First-principles data

Calculations on Al4NbTaHf6 (space group C2/m) with DFT (PBEsol) yield a bulk modulus of 131 GPa.
With SevenNet-l3i5 (machine-learned potential), we obtain for Co7Mn (space group Fm-3m) a longitudinal speed of sound in a polycrystal of 5.391 km/s, a transverse speed of sound in a polycrystal of 3.088 km/s and an elastic Debye temperature of 468.2 K.
Calculations on Al2InNAs2 (space group P3m1) with PET-OMat-S (machine-learned potential) yield a lowest optical phonon at the zone centre (negative if imaginary) of 53.10 cm⁻¹.
Calculations on ZnY3 (space group P4/mmm) with rMS-RPBEl yield a density of states within about 0.2 eV of the Fermi level of 1.274 states/eV per atom and a mean Fermi velocity of 2.256 10⁵ m/s.
Calculations on MgCa3PAsI2 (space group Pm) with r2SCAN meta-GGA yield an energy of formation of -1.54 eV per atom.
With HISS, we obtain for CoFeS2 (space group P-4m2) a calculated band gap of 0.00 eV.
With r2SCAN meta-GGA, we obtain for YCaAsS (space group R3m) a density of 4.032 g/cm³, a mean distance to the nearest neighbour of 2.871 Å, a lattice constant a of 4.092 Å, a lattice constant c of 20.11 Å and a mean distance from the As site to its 6 nearest neighbours of 2.885 Å.
Calculations on CrIr3 (space group Pm-3m) (+1.5% biaxial strain in the (110) plane, other dimensions held) with DFT-LDA yield a density of states within about 0.2 eV of the Fermi level of 0.764 states/eV per atom, a mean Fermi velocity of 5.319 10⁵ m/s, a spin polarisation near the Fermi level of 38.06 %, a largest spin moment on one atom of 1.460 μB, an energy relative to the unstrained cell of 16.12 meV/atom and a mean in-plane stress, positive in tension of 12.66 GPa.
With HSE06 hybrid DFT, we obtain for Ca6HfSe2S6 (space group Fm-3m) (remark: without LO-TO splitting) a top optical phonon of 307 cm⁻¹.
Calculations on SnGe3Si2N8 (space group R-3m) with DFT (PBEsol) yield a volume of 9.9 Å³ per atom.
With vdW-DF-C09, we obtain for Al2Au3Sc (space group P4/mmm) an energy of formation of -0.56 eV per atom.
With BEEF-vdW, we obtain for GaPdLa (space group P-6m2) a density of states within about 0.2 eV of the Fermi level of 0.849 states/eV per atom and a mean Fermi velocity of 4.211 10⁵ m/s.
With r2SCAN+D3(BJ), we obtain for NbWS2Se2 (space group P-6m2) a lattice constant a of 3.301 Å, a lattice constant c of 12.66 Å, a density of 6.932 g/cm³ and a mean distance to the nearest neighbour of 2.501 Å.
With PET-MAD-S 1.6 (machine-learned potential), we obtain for InAg8Au2Sb (space group C2/m) (at a pressure of 10 GPa) a lowest optical phonon at the zone centre (negative if imaginary) of 55.94 cm⁻¹.
With DFT-LDA, we obtain for HfSnO4 (space group Cmmm) (-4.5% biaxial strain in the (001) plane, other dimensions held) a calculated smallest direct gap of 2.746 eV.
With vdW-DF-cx, we obtain for hexagonal YSi2 (sheared by +3.6% between the [0001] and [1-100] axes) (remark: without LO-TO splitting) a top optical phonon of 416 cm⁻¹.
With HSE06 hybrid DFT, we obtain for AlN (space group Fm-3m) (+1% biaxial strain in the (001) plane, other dimensions held) a calculated band gap of 5.77 eV. Experimentally, unstrained AlN (hexagonal) has a band gap of 6.2 eV (300 K, direct).
Calculations on Bi2Se3 (space group P2_1/m) with DFT (PBEsol) yield a volume of 30.5 Å³ per atom. In experiments on Bi2Se3 (R-3m), the volume is 28.38 Å³/atom (diffraction).
Calculations on YZn3Ga4 (space group P4/mmm) with PET-OMat-S (machine-learned potential) yield a bulk modulus of 64 GPa.
Calculations on InSr2NaI6 (space group R3) with r2SCAN meta-GGA yield a hole mass (harmonic mean over directions) of 6.132 m_e and a highest zone-centre vibration of the computed cell of 128.3 cm⁻¹.
Calculations on RuNbSi2 (space group P4/nmm) with DFT (PBEsol) yield a lowest optical phonon at the zone centre (negative if imaginary) of 119.2 cm⁻¹.
With DFT-LDA, we obtain for AuRb (space group Fm-3m) (remark: without LO-TO splitting) a top optical phonon of 79 cm⁻¹.
With DFT (PBEsol), we obtain for Ga2CuAsS2 (space group I-4m2) (+1% [100] uniaxial strain) an energy relative to the unstrained cell of 0.619 meV/atom and a uniaxial stress, positive in tension of 1.008 GPa.
Calculations on zircon-type TiSiO4 with PET-OMAD-S (machine-learned potential) yield an elastic constant C44 of 106.5 GPa, a highest zone-centre vibration of the computed cell of 1004 cm⁻¹, a Poisson's ratio (Hill average) of 0.304, a longitudinal speed of sound in a polycrystal of 9.549 km/s, a transverse speed of sound in a polycrystal of 5.067 km/s and an elastic Debye temperature of 791.2 K.
With AM05, we obtain for cubic MgO2 (ε = +3% along [001], all other strain components zero) a lowest optical phonon at the zone centre (negative if imaginary) of 213.8 cm⁻¹.
With PET-OMat-S+D3(BJ) (machine-learned potential), we obtain for GaIn3Se3S (space group R3m) (at a pressure of 1 GPa) (remark: without LO-TO splitting) a top optical phonon of 270 cm⁻¹.
With PET-OMat-S (machine-learned potential), we obtain for Al2Ni4ZrSc (space group P-6m2) an elastic constant C44 of 51.54 GPa, a Poisson's ratio (Hill average) of 0.313, a longitudinal speed of sound in a polycrystal of 5.867 km/s, a transverse speed of sound in a polycrystal of 3.063 km/s and an elastic Debye temperature of 417.4 K.
Calculations on ScAgGeS4 (space group I-4) (lattice parameters set to AgAlGeS4 values) with DFT-LDA (remark: without LO-TO splitting) yield a top optical phonon of 405 cm⁻¹.
Calculations on γ′-Co3Ti (+1.2% equibiaxial strain in (110)) with MEAM (force field) yield a volume of 11.9 Å³ per atom. Experimentally, unstrained Co3Ti (Pm-3m) has a volume of 11.38 Å³/atom (diffraction).
Calculations on AlB3N4 (space group Cm) (ε = +1.6% along [100], all other strain components zero) with RS-DDH yield a calculated smallest direct gap of 4.789 eV.
With rev-vdW-DF2, we obtain for Sr3PbS4 (space group Pmmm) a volume of 27.0 Å³ per atom.
Calculations on Ba2CsO6At (space group R-3) with optB86b-vdW yield a hole mass (harmonic mean over directions) of 1.922 m_e.